Sc6As2PSe3 in C2/m, [100] axis strained uniaxially by -1.2%; r²SCAN; lattice constant a: 12.01 Å; lattice constant b: 5.436 Å; cell parameter along the c axis: 7.717 Å; calculated density: 4.773 g/cm3; mean distance to the closest neighbouring atom: 2.678 Å; minimum first-shell distance around P: 2.632 Å
half-Heusler MgPtSb in F-43m; r²SCAN; lattice constant a: 6.288 Å; calculated density: 9.113 g/cm3; mean distance to the closest neighbouring atom: 2.723 Å; average distance between Pt and its 8 nearest neighbours: 2.723 Å [measured: a = 6.263 Å (filled zincblende type)]
InAl3P2As2 in R3m, (0001)-plane biaxial strain: -1%; r²SCAN; lattice constant a: 3.979 Å; cell parameter along the c axis: 39.59 Å; calculated density: 3.740 g/cm3; mean distance to the closest neighbouring atom: 2.407 Å; minimum first-shell distance around P: 2.353 Å; first-shell P bond distance (max.): 2.495 Å
strontium nitride in C2/m; HSE; lattice constant a: 15.91 Å; lattice constant b: 4.046 Å; cell parameter along the c axis: 10.05 Å; calculated density: 4.556 g/cm3; mean distance to the closest neighbouring atom: 2.546 Å; β (conventional cell): 100.7 degrees
LaNiSb2 (lanthanum nickel antimonide) in P4/nmm, (110)-plane biaxial strain: -0.5%; r²SCAN; lattice constant a: 4.420 Å; cell parameter along the c axis: 10.03 Å; calculated density: 7.473 g/cm3; mean distance to the closest neighbouring atom: 2.868 Å; minimum first-shell distance around La: 3.284 Å; first-shell La bond distance (max.): 3.676 Å
orthorhombic zirconium molybdate; r²SCAN; lattice constant a: 5.908 Å; lattice constant b: 7.341 Å; cell parameter along the c axis: 9.195 Å; calculated density: 3.424 g/cm3; mean distance to the closest neighbouring atom: 1.782 Å; minimum first-shell distance around Mo: 1.691 Å [measured: a = 5.88, b = 7.316, c = 9.139 Å (diffraction, on the paper's own axes); ZrMo2O8 (monoclinic, C2/c): density 4.771 g/cm³ (powder, X-ray density, X-ray diffraction)]
NbAu2 in P6/mmm, at 12 GPa; r²SCAN; lattice constant a: 4.577 Å; cell parameter along the c axis: 2.697 Å; calculated density: 16.52 g/cm3; mean distance to the closest neighbouring atom: 2.661 Å; minimum first-shell distance around Nb: 2.697 Å; first-shell Nb bond distance (max.): 2.967 Å [measured: NbAu2 (P6/mmm) at ambient pressure: a = 4.61, c = 2.72 Å (diffraction)]
BaCuBiTe3 (barium copper bismuth telluride) in P2_1/m; GGA-PBEsol; lattice constant a: 9.496 Å; lattice constant b: 4.394 Å; cell parameter along the c axis: 9.571 Å; calculated density: 6.760 g/cm3; mean distance to the closest neighbouring atom: 2.920 Å; β (conventional cell): 102.8 degrees
rock-salt niobium carbide; r²SCAN; lattice constant a: 4.482 Å; calculated density: 7.739 g/cm3; mean distance to the closest neighbouring atom: 2.241 Å; average distance between Nb and its 6 nearest neighbours: 2.241 Å [measured: a = 4.461 Å (γ, fcc (rock-salt)), density 7.85 g/cm³ (face-centred cubic)]
YSI in Pmmn; HSE06+D3; lattice constant a: 4.173 Å; lattice constant b: 5.315 Å; cell parameter along the c axis: 9.481 Å; calculated density: 3.915 g/cm3; mean distance to the closest neighbouring atom: 2.813 Å [measured: YSI (hexagonal): density 4.03 g/cm³ (X-ray density)]
SrCaRu2Ge2 (strontium calcium ruthenium germanide) in P4mm; r²SCAN; lattice constant a: 4.351 Å; cell parameter along the c axis: 6.961 Å; calculated density: 5.985 g/cm3; mean distance to the closest neighbouring atom: 2.677 Å
Zn3AsClI2 in Pm; r²SCAN; lattice constant a: 6.977 Å; lattice constant b: 4.151 Å; cell parameter along the c axis: 6.987 Å; calculated density: 4.598 g/cm3; mean distance to the closest neighbouring atom: 2.477 Å; β (conventional cell): 90.01 degrees
NbCo2B2 in I4/mmm; r²SCAN; lattice constant a: 3.363 Å; cell parameter along the c axis: 8.441 Å; calculated density: 8.086 g/cm3; mean distance to the closest neighbouring atom: 2.075 Å
MgCd2Zn2O5 in R3m; r²SCAN; lattice constant a: 3.331 Å; cell parameter along the c axis: 41.99 Å; calculated density: 5.676 g/cm3; mean distance to the closest neighbouring atom: 2.002 Å
Cd3Zn2Se4Te in Cm, at 4 GPa; HSE; lattice constant a: 21.64 Å; lattice constant b: 4.177 Å; cell parameter along the c axis: 5.951 Å; calculated density: 5.849 g/cm3; mean distance to the closest neighbouring atom: 2.497 Å; minimum first-shell distance around Se: 2.423 Å
SrRhAl4Si2 in P4/mmm; r²SCAN; lattice constant a: 4.202 Å; cell parameter along the c axis: 8.318 Å; calculated density: 4.010 g/cm3; mean distance to the closest neighbouring atom: 2.571 Å
LiGaSSe in I2_12_12_1, (010)-plane biaxial strain: -3%; HSE; lattice constant a: 5.485 Å; lattice constant b: 5.948 Å; cell parameter along the c axis: 10.27 Å; calculated density: 3.722 g/cm3; mean distance to the closest neighbouring atom: 2.345 Å; first-shell Ga bond distance (max.): 2.394 Å
In5N4P in R3m, under 10 GPa pressure; r²SCAN; lattice constant a: 3.543 Å; cell parameter along the c axis: 44.47 Å; calculated density: 6.811 g/cm3; mean distance to the closest neighbouring atom: 2.151 Å; minimum first-shell distance around P: 2.403 Å; first-shell P bond distance (max.): 2.481 Å
MgNiTh2N4 (magnesium nickel thorium nitride) in Pmm2; r²SCAN; lattice constant a: 3.757 Å; lattice constant b: 4.175 Å; cell parameter along the c axis: 7.673 Å; calculated density: 8.322 g/cm3; mean distance to the closest neighbouring atom: 2.186 Å; minimum first-shell distance around Th: 2.282 Å
InAlS3 (indium aluminum sulfide) in R3c; r²SCAN; lattice constant a: 6.324 Å; cell parameter along the c axis: 16.91 Å; calculated density: 4.047 g/cm3; mean distance to the closest neighbouring atom: 2.426 Å; minimum first-shell distance around Al: 2.398 Å; first-shell Al bond distance (max.): 2.504 Å
Sc3As2S in P-3m1, (0001)-plane biaxial strain: +3.6%; r²SCAN; lattice constant a: 3.953 Å; cell parameter along the c axis: 9.094 Å; calculated density: 4.275 g/cm3; mean distance to the closest neighbouring atom: 2.728 Å; minimum first-shell distance around S: 2.742 Å; first-shell S bond distance (max.): 2.742 Å
CaRh2B2 (calcium rhodium boride) in Fddd; r²SCAN; lattice constant a: 5.926 Å; lattice constant b: 9.225 Å; cell parameter along the c axis: 10.51 Å; calculated density: 6.186 g/cm3; mean distance to the closest neighbouring atom: 2.244 Å [measured: a = 5.832, b = 9.24, c = 10.606 Å (diffraction, on the paper's own axes)]
RbScO2 in P4/nmm; r²SCAN; lattice constant a: 4.021 Å; cell parameter along the c axis: 8.733 Å; calculated density: 3.821 g/cm3; mean distance to the closest neighbouring atom: 2.194 Å
Li3H3I2ClBr3 in Cm, +0.5% biaxial strain in the (001) plane; r²SCAN; lattice constant a: 7.315 Å; lattice constant b: 12.83 Å; cell parameter along the c axis: 7.554 Å; calculated density: 2.932 g/cm3; mean distance to the closest neighbouring atom: 2.002 Å; minimum first-shell distance around Br: 2.418 Å